AgCuGeTe3 [Cm] was studied in GGA-PBE, where its atomic volume equals 29.7 Å³/atom.

Within PET-MAD-S 1.6 (machine-learned potential), MgAg4Sb2 [R-3m] is found to have an atomic volume of 21.0 Å³/atom.

GeSiO4 [Cc] (+1% biaxial strain in the (100) plane) was studied in r²SCAN, where its atomic volume equals 14.9 Å³/atom.

NbVW2 [P2/m] (uniaxially strained by +1.2% along [010]) was studied in SevenNet-l3i5 (machine-learned potential), where its atomic volume equals 16.0 Å³/atom.

cubic RbPbI3 was studied in DFT-LDA, where its atomic volume equals 47.2 Å³/atom.

Within GGA-PBEsol, MgHgSe2 [R3m] is found to have an atomic volume of 27.5 Å³/atom.

rutile WO2 [P42/mnm] was studied in LAK, where its atomic volume equals 11.2 Å³/atom. Experiment gives WO2 (P21/c) a volume of 11.09 Å³/atom (diffraction).

Within GGA-PBE, Ga2AlAs2Sb [I-4m2] is found to have an atomic volume of 25.7 Å³/atom.

Within GFN1-xTB (tight binding), RuCo3Si8 [Cmmm] is found to have an atomic volume of 14.4 Å³/atom.

Within GGA-PBE, WMo6C7 [P-6m2] (at 4 GPa) is found to have an atomic volume of 10.3 Å³/atom.

Within DFT-LDA, Na6CTe [P-6m2] is found to have an atomic volume of 23.4 Å³/atom.

WMoRuO9 [P4mm] (biaxially strained by -1% in the (110) plane) was studied in GGA-PBEsol, where its atomic volume equals 13.2 Å³/atom.